DFT results

Within SCAN, molybdenum trioxide (MoO₃) [Cmcm, no. 63] is found to have a calculated minimum direct band gap of 1.169 eV. In the lab, MoO3 (orthorhombic alpha-MoO3, Pnma) shows a smallest direct gap of 3.2 eV (nanostructure, diffuse reflectance spectroscopy).

TaNbP2 [C2] was studied in PET-OMat-S+D3(BJ) (machine-learned potential), where its enthalpy of formation equals -1.04 eV per atom.

PbZnSSe [P3m1] was studied in PBEsol+U, where its CBM effective mass equals 0.41 mₑ.

Within HSE06@PBE, magnesium silicon nitride (MgSiN₂) [R3m, no. 160] is found to have a calculated band gap of 2.79 eV. When MgSiN2 (wurtzite-type superstructure, orthorhombic, Pna21) is measured, the band gap is 5.6 eV (powder, X-ray absorption and emission spectroscopy).

Within PET-OMAD-S (machine-learned potential), ZnSiN2 [R3m] (-3% biaxial strain in the (10-10) plane) is found to have an E_strained − E_unstrained of 20.89 meV per atom and a direction-averaged in-plane stress σip (positive for tension) of -10.96 GPa.

Rb₂PtC₂ [P-3m1, no. 164] was studied in PBE, where its CBM effective mass equals 0.30 mₑ.

Ge₂Si₃ [R3m, no. 160] was studied in PBEsol, where its calculated band gap equals 0.28 eV.

InCrO₃ [Pna2₁, no. 33] (ferromagnetic) was studied in HSE06, where its magnetic moment per atom equals 0.60 Bohr magnetons per atom.

Within PET-OMat-S (machine-learned potential), Li₈HfO₆ [R-3, no. 148] is found to have a mean atomic volume of 9.0 Å^3/atom.

Within PBEsol, SnGeSiN₄ [Pm, no. 6] (under biaxial strain of -2.4% in the (100) plane) is found to have a first-shell Si bond distance (max.) of 1.788 Å and an out-of-plane strain normal to (100) of 2.077 %.

Within HSE06@PBE, MgGeSe₂ [P3m1, no. 156] is found to have a calculated band gap of 0.56 eV.

VSiCSn [Pmm2, no. 25] was studied in LDA (remark: not the ground state; doubtful), where its DOS within ~0.2 eV of EF equals 0.803 states/eV per atom and its Fermi velocity averaged over the Fermi surface equals 2.259 10⁵ m/s.

Within MACE-MPA-0 (machine-learned potential), Pb₃Hf₂O₇ [I4/mmm, no. 139] (remark: without LO-TO splitting) is found to have a highest Γ-point phonon frequency of 688 cm-1.

c-boron phosphide ((001) plane strained biaxially by +2.4%, remaining dimensions unchanged) was studied in PET-MAD-S 1.6 (machine-learned potential), where its E_strained − E_unstrained equals 16.63 meV per atom and its direction-averaged in-plane stress σip (positive for tension) equals 9.138 GPa.

GeCuPF [P4/mmm, no. 123] (lattice parameters set to SnCuPF values) was studied in PBEsol, where its DOS within ~0.2 eV of EF equals 0.209 states/eV per atom, its Fermi velocity averaged over the Fermi surface equals 9.911 10⁵ m/s, its shear modulus (VRH average) equals 31.82 GPa, its Hill-averaged Young's modulus equals 76.41 GPa, its C11 equals 59.21 GPa and its C12 equals 2.63 GPa.

MoTiSe₃Te [P2₁/m, no. 11] (uniaxial [100] strain of +1%) was studied in LDA, where its DOS within ~0.4 eV of EF equals 0.370 states/eV per atom, its E_strained − E_unstrained equals 0.941 meV per atom and its uniaxial stress (tension positive) equals 1.325 GPa.

titanium arsenide (TiAs) [Fm-3m, no. 225] (under biaxial strain of -1.5% in the (001) plane) was studied in optB88-vdW, where its lowest optical phonon frequency at Γ (imaginary shown as negative) equals 244.5 cm-1.

MnAu [Pm-3m, no. 221] was studied in PET-OMat-S (machine-learned potential), where its mean atomic volume equals 16.6 Å^3/atom.

IrCo₂Ni [P3m1, no. 156] was studied in PET-OMat-S (machine-learned potential) (remark: without LO-TO splitting), where its highest Γ-point phonon frequency equals 288 cm-1.

zinc-blende germanium carbide [F-43m, no. 216] (under biaxial strain of -1.5% in the (110) plane) was studied in LDA, where its CBM effective mass equals 0.32 mₑ.

tungsten trioxide (WO₃) [Pm-3m, no. 221] (uniaxial [001] strain of +2%) was studied in PBE, where its mean atomic volume equals 14.3 Å^3/atom. In experiments on unstrained WO3 (P21/c), the volume is 13.24 Å³/atom (diffraction).

Ba₂AgSb [Fm-3m, no. 225] (under biaxial strain of +0.5% in the (110) plane) was studied in HSE06@PBE, where its calculated band gap equals 0.50 eV.

Within PET-OMAD-S (machine-learned potential), YSc₄InN₆ [C2/m, no. 12] is found to have a bulk elastic modulus of 187 GPa.

Na₂Sr₂CS [P-6, no. 174] (uniaxial [0001] strain of +3%) was studied in SevenNet-l3i5+D3(BJ) (machine-learned potential), where its mean atomic volume equals 21.4 Å^3/atom.

Si3Sn [P-4m2] (+1.6% biaxial strain in the (001) plane, other dimensions held) was studied in r2SCAN, where its E_strained − E_unstrained equals 6.599 meV per atom and its direction-averaged in-plane stress σip (positive for tension) equals 2.718 GPa.

Within GFN1-xTB (tight binding), GeSi2N4 [P21/m] (+0.5% biaxial strain in the (010) plane) is found to have a mean atomic volume of 11.9 Å^3/atom.

Within PBEsol, Pb₃CdSeTe₃ [Amm2, no. 38] (applied [010]–[100] shear of +2.4%) is found to have a nearest-neighbor distance averaged over all atoms of 2.914 Å, a shortest Te–X distance (X in the first shell) of 2.881 Å and a first-shell Te bond distance (max.) of 3.393 Å.

niobium phosphide (NbP) [P-6m2, no. 187] was studied in optB88-vdW, where its DOS within ~0.2 eV of EF equals 0.278 states/eV per atom and its Fermi velocity averaged over the Fermi surface equals 3.031 10⁵ m/s.

Within GFN1-xTB (tight binding), CdAg₆Cl₈ [Fm-3m, no. 225] is found to have a mean atomic volume of 22.5 Å^3/atom.

SiGe [P-6m2, no. 187] (uniaxial [11-20] strain of -2%) was studied in HSE06, where its calculated minimum direct band gap equals 1.132 eV.

Within r2SCAN, 2H-aluminum phosphide is found to have an enthalpy of formation of -0.74 eV per atom. As measured, AlP (zinc blende, F-43m) has a formation enthalpy of -167 kJ/mol, or -0.865 eV/atom (298 K).

Cs₂PbSiO₄ [P-3m1, no. 164] was studied in PBEsol, where its DOS within ~0.2 eV of EF equals 0.503 states/eV per atom.